Computed values

Zr5Mo [C2/m], (31-1) surface / DFT-r2SCAN / surface formation energy: 1.79 J/m2
Co<sub>5</sub>Ge<sub>5</sub>Hf<sub>3</sub>Li<sub>3</sub>Ta<sub>2</sub> [C2, monoclinic], temperature: 600, bands: hse06, doping: 21 / Boltzmann transport at a constant relaxation time (r2SCAN's bands fitted to HSE06's, with spin-orbit coupling) / S (p-type, 10²¹ cm⁻³, 600 K, constant τ): 192 uV/K / conductivity effective mass m*<sub>c</sub> at 600 K for a hole concentration of 10²¹ cm⁻³: 2.72 m_e / Fermi surface complexity factor at a hole concentration of 10²¹ cm⁻³ and 600 K: 2.1 / maximum p-type power factor at 600 K (τ = 10 fs): 38.2 μW/(cm K²) / doping-optimized p-type power factor along the most favorable axis at 600 K for a 10 fs scattering time: 61.4 μW/(cm K²) / peak σS² along the most favourable axis relative to σS² along the least favourable axis at equal p-type doping (600 K): 2.5
AgAsBa<sub>2</sub>Te [P6<sub>3</sub>/mmc, hexagonal], temperature: 300, bands: hse06, carriers: holes, doping: 19 / r2SCAN's bands fitted to HSE06's (with spin-orbit coupling) / E<sub>g</sub> used (HSE06+SOC): 1.10 eV
Nb4CN2 [Cmmm], spin-orbit: if heavy / r2SCAN with the coupling to phonons / Sommerfeld coefficient γ (r2SCAN, SOC-corrected where applicable): 12.17 mJ/(mol K²)
ErMg2Hg3 [P-3m1], (10-10) surface / DFT (LDA) / surface formation energy: 1.03 J/m2
beta-MgMoO<sub>4</sub> [C2/m, monoclinic] / r2SCAN+U / net spin moment: 0.00 Bohr magnetons per atom
Ca₆Pb₂ON [No. 225] / revTPSS / mass density: 4.91 g cm⁻³ / DOS at the Fermi level: 0.52 per eV per atom
In<sub>5</sub>Lu<sub>5</sub>Se<sub>2</sub>Te<sub>8</sub> [R3m, rhombohedral] / DFT-r2SCAN / calculated bandgap energy: 0.29 eV
cattierite (CoS<sub>2</sub>) / DFT-r2SCAN / net spin moment: 0.33 Bohr magnetons per atom; vs experiment: net moment 0.31 μB/atom (from the magnetisation, on a single crystal)
IrRhSc<sub>2</sub> [Fm-3m, cubic] / DFT-r2SCAN / shear modulus μ: 69 GPa / elastic modulus (E): 182 GPa
(010)-oriented ordered In<sub>0.8</sub>Al<sub>0.2</sub>N surface [Cmc2<sub>1</sub>, orthorhombic] / r2SCAN+rVV10 / ionization potential: 5.36 eV
CdF<sub>6</sub>Fe<sub>2</sub> [P4<sub>2</sub>/mnm, tetragonal], start: r²SCAN / spin-polarised G0W0 from r2SCAN / energy of the lowest unoccupied d state above the CBM (G0W0 from r2SCAN): 2.02 eV